Simulation summary

At the r2SCAN level, tetragonal Sr₂OTe (space group #129) shows a formation energy per atom of -2.26 eV per atom.

According to HSE06, TiTaN3 (space group Pnma) has a formation energy per atom of -1.15 eV per atom.

According to r2SCAN+rVV10, the (010) surface of AgIn4AlSe8 (space group P2) has a γ_surf of 0.31 J m-2.

According to r2SCAN, the (102) surface of tetragonal KCd₂Ge₂ (space group #139) has a WF of 3.36 eV.

At the HSE06 level, monoclinic Cu₂CdSiSeS₃ (space group #8) shows a calculated direct gap E_g^dir of 2.14 eV and a calculated E_g^SOC of 2.12 eV.

According to optB86b-vdW, monoclinic RbAgBi₂O₄ (space group #12) has a calculated band gap of 1.87 eV.

At the r2SCAN level, orthorhombic Zr₁₅NbO₃₂ (space group #23) shows a density of 6.06 g/cm3, an energy above the convex hull of competing phases of 36 meV per atom and an atomization energy per atom of 7.45 eV per atom.

According to r2SCAN, hexagonal Rh₂Sn₃ (space group #194) has a formation energy per atom of -0.40 eV per atom.

According to r2SCAN, the (201) surface of åkermanite-type Ba₂MnGe₂O₇ has a γ_surf of 0.86 J m-2.

According to r2SCAN, the neutral bismuth vacancy in monoclinic Ca₂YBiO₆ (space group #14) (under bismuth-rich conditions) has a ΔE_f of 9.45 eV.

At the the study of a defect (r2SCAN+rVV10, against HSE06's band edges) level, interstitial Fe in β-SnS (space group Cmcm) shows a formation energy of the defect with the Fermi level at mid-gap, under growth conditions that favour it of 1.32 eV and a midgap interstitial formation energy E_form relative to the elemental phase of 1.26 eV.

According to r2SCAN, the (011̄8) surface of rhombohedral LaY (space group #160) has a γ_surf of 0.87 J m-2.

According to r2SCAN, trigonal Ti₄In₂CN (space group #164) has an average volume per atom of 14.7 Å³/atom.

According to r2SCANh, monoclinic Hg₁₆Cd₁₆O₃₁S (space group #8) has an average volume per atom of 16.2 Å³/atom.

According to r2SCAN, trigonal Nd₂Hg₇ (space group #164) has a G of 9 GPa and a modulus of elasticity in tension of 26 GPa.

According to r2SCAN, the (101̄0) surface of hexagonal CaMg₃Ag₂ (space group #191) (remark: on the CaMg side of (10−10), nearest to Ca) has an activation barrier E_a for dissociative adsorption of H₂(g) calculated with the r2SCAN functional of 0.142 eV and a TS energy for H₂ bond scission calculated with the r2SCAN meta-GGA of 0.14 eV.

At the r2SCAN level, orthorhombic HgCd₂SeS₂ (space group #36) shows a r2SCAN electronic dielectric constant of 6.80.

At the r2SCAN level, cubic Sc₆Al₂N (space group #225) shows an average volume per atom of 19.4 Å³/atom.

In experiments on LiCl (Fm-3m), the formation enthalpy is -97.7 kcal/mol (single crystal, 298 K). At the r2SCAN+rVV10 level, wurtzite lithium chloride shows a formation energy per atom of -2.11 eV per atom.

At the HSE06 level, ZrTe4 (space group P4/mcc) shows a calculated band gap of 0.00 eV.

According to r2SCAN+rVV10, rhombohedral Ca₄IrO₆ (space group #167) (remark: the magnetic order is undecided) has a magnetic moment per atom of 0.09 μB/atom.

According to r2SCAN+rVV10, CaGeSe2 (space group P21/c) has an average volume per atom of 25.4 Å³/atom.

Experiment gives Ag2CdSiS4 (Pmn21) a band gap of 2.56 eV (powder, diffuse reflectance). At the r2SCANh level, tetragonal Ag₂CdSiS₄ (space group #121) shows a calculated direct gap E_g^dir of 2.22 eV, a calculated E_g^SOC of 2.06 eV, a density of 4.52 g/cm3 and an energy above the convex hull of competing phases of 15 meV per atom.

According to r2SCAN+rVV10, trigonal BiIr₂O₆ (space group #162) has a G of 59 GPa and a modulus of elasticity in tension of 156 GPa.

According to r2SCAN0, triclinic Sr₇LuZr₈(BO₃)₁₆ (space group #1) (remark: the magnetic order is undecided) has a maximum local magnetic moment of 0.43 Bohr magnetons and a net magnetization of 0.01 T.

According to the study of a defect in DD-RSH-CAM (with r2SCAN+rVV10's lattice and size correction), interstitial As in InGa3As4 (space group P-43m) has a DD-RSH-CAM donor transition level below the conduction band minimum of 0.01 eV, a DD-RSH-CAM acceptor transition level of the defect relative to the valence band maximum of 1.13 eV and a depth of the deepest CTL from the closest band edge (DD-RSH-CAM functional) of 0.01 eV.

At the r2SCAN level, orthorhombic BaPdAl (space group #57) shows a G of 17 GPa and a modulus of elasticity in tension of 45 GPa.

According to r2SCAN+rVV10, FeSi8As7S8 (space group P1) has a formation energy per atom of -0.26 eV per atom.

At the r2SCAN+U level, monoclinic Cs₂Mo₃O₁₀ (space group #15) shows a bulk elastic modulus of 21 GPa.

At the r2SCAN level, orthorhombic CaMgAu (space group #62) shows a bulk elastic modulus of 54 GPa.

According to learned potential, on a structure that it relaxed and DFT didn't, the (001) surface of tetragonal Sr₂Rh₄SnSb₃ (space group #115) has an E_ads of CO (MLIP energy and geometry, no DFT relaxation) of -1.69 eV.

According to r2SCAN+rVV10, the (210) surface of MgZnTe2 (space group P-4m2) has a γ_surf of 0.56 J m-2.